Calculated properties

At the DFT-LDA level, InF3 in R-3c shows a calculated band gap of 3.87 eV. As measured, InF3 (R-3c) has a band gap of 8.2 eV.
At the SCAN level, ordered Al0.75Ga0.25P in #215 (-0.75% uniaxial strain parallel to [001]) shows a calculated band gap of 1.85 eV.
According to DFT (PBEsol), ordered Sn1.5Ge1.5N4 in #6 ((001)-plane biaxial strain: +1%) has a calculated band gap of 0.75 eV.
According to GW (G0W0@PBE), WMoSe4 in P-6m2 has a calculated band gap of 1.37 eV. Measurements on Mo0.5W0.5Se2 (monolayer, P63/mmc) find an optical gap of 1.57 eV (monolayer, 300 K, photoluminescence).
At the DFT (PBEsol) level, RuCo3Si8 in C2/m (at 4.5 GPa) shows a calculated band gap of 0.00 eV.
At the r2SCAN meta-GGA level, SiWO5 in #107 (at 15 gigapascals) shows a calculated band gap of 2.11 eV.
At the HSE06@PBE level, CsCaClI2 in #123 shows a calculated band gap of 4.97 eV.
According to AM05, ordered Ta0.5Nb0.5N in #44 (+2% uniaxial strain parallel to [001]) has a calculated band gap of 0.00 eV.